When Al2AsSb (P3m1, #156) is calculated with DFT (r2SCAN), the cell volume per atom is 26.1 A^3/atom.
When alpha-quartz GeO2 is calculated with MACE-MPA-0 (machine-learned potential), the cell volume per atom is 14.4 A^3/atom. In the lab, GeO2 (P3121) shows a volume of 13.54 Å³/atom (298 K, diffraction).
We ran DFT-PBEsol on ThCo2 (P6/mmm, #191) and found that its cell volume per atom is 17.1 A^3/atom.
We ran DFT-PBE on Sn2Si3Ge (Cm, #8) and found that its cell volume per atom is 25.6 A^3/atom.
We ran PET-OMat-S (machine-learned potential) on NbW2 (Cmmm) and found that its cell volume per atom is 16.8 A^3/atom.
When NaO3I (P2_13, #198) is calculated with PBE+D4, the cell volume per atom is 16.1 A^3/atom. When NaO3I (Pna21) is measured, the volume is 14.94 Å³/atom (diffraction).
We ran DFT-PBE on LaFe2Ge2 (I4/mmm, #139) and found that its cell volume per atom is 17.5 A^3/atom.
When chalcopyrite LiAlTe2 is calculated with DFT-PBEsol, the cell volume per atom is 29.5 A^3/atom.
We ran rev-vdW-DF2 on Sc2Ge2S5 (P-3m1, #164) and found that its cell volume per atom is 20.7 A^3/atom.
When Hf2ZrSnO8 (I-42m, #121) is calculated with DFT (r2SCAN), the cell volume per atom is 11.2 A^3/atom.
When Cs2Se3 (Cmc2_1, #36) is calculated with PET-OMAD-S (machine-learned potential), the cell volume per atom is 35.8 A^3/atom. When it is measured, the volume is 37.86 Å³/atom (diffraction).
When TaNbCTe (Imm2, #44) is calculated with DFT-PBE, the cell volume per atom is 16.6 A^3/atom.
We ran r²SCAN+rVV10 on HgP4 (P2_1/c, #14) and found that its cell volume per atom is 21.2 A^3/atom.
When D022 VNi3 (I4/mmm) is calculated with DFT-PBEsol, the cell volume per atom is 10.8 A^3/atom. As measured, VNi3 (I4/mmm) has a volume of 11.31 Å³/atom (diffraction).
We ran r²SCAN+D3(BJ) on Sn2GeSe6 (C2/m) and found that its cell volume per atom is 25.3 A^3/atom.
When In2SbP (P-4m2, #115) is calculated with DFT-PBE, the cell volume per atom is 31.2 A^3/atom.
We ran PBE+D3 on BiSbTe3 (R3m, #160) and found that its cell volume per atom is 34.2 A^3/atom.
When HfZrTiN3 (Fmm2, #42) is calculated with DFT (r2SCAN), the cell volume per atom is 11.2 A^3/atom.
When CsSnIBr2 (P4/mmm, #123) is calculated with rSCAN, the cell volume per atom is 42.8 A^3/atom.
When NiAl4 (I4/m, #87) is calculated with MEAM (force field), the cell volume per atom is 14.4 A^3/atom.
We ran MACE-MPA-0 (machine-learned potential) on Pa2SO3 (Pn-3m, #224) and found that its cell volume per atom is 15.9 A^3/atom.
We ran PET-MAD-S 1.6 (machine-learned potential) on CuH2 (P4_2/mnm, #136) and found that its cell volume per atom is 7.1 A^3/atom.
When SnTiO4 (P312) is calculated with DFT-PBEsol, the cell volume per atom is 24.7 A^3/atom.
We ran rigid-ion Morse (force field) on Zn4Sn3GeO12 (Cm, #8) and found that its cell volume per atom is 16.0 A^3/atom.
We ran DFT (LDA) on Ag3Au (P-3m1, #164) and found that its cell volume per atom is 16.1 A^3/atom.
When AlIn3AsSb3 (Amm2, #38) is calculated with PET-OMAD-S (machine-learned potential), the cell volume per atom is 31.5 A^3/atom.
When Ga2AlBP4 (Pm, #6) is calculated with DFT-PBEsol, the cell volume per atom is 17.8 A^3/atom.
We ran DFT-PBEsol on Hf4CN3 (Pm-3m) and found that its cell volume per atom is 11.5 A^3/atom.
We ran DFT-PBEsol on TiO2-B and found that its cell volume per atom is 11.8 A^3/atom. In the lab, TiO2 (P42/mnm) shows a volume of 10.40 Å³/atom (diffraction).
When GeSb2Te4 (R3m, #160) is calculated with rev-vdW-DF2, the cell volume per atom is 31.2 A^3/atom.
We ran PET-OMAD-S (machine-learned potential) on Al2SbP (P-4m2, #115) and found that its cell volume per atom is 24.4 A^3/atom.
When Sb3GaSeS3Te2 (Cm, #8) is calculated with rev-vdW-DF2, the cell volume per atom is 26.6 A^3/atom.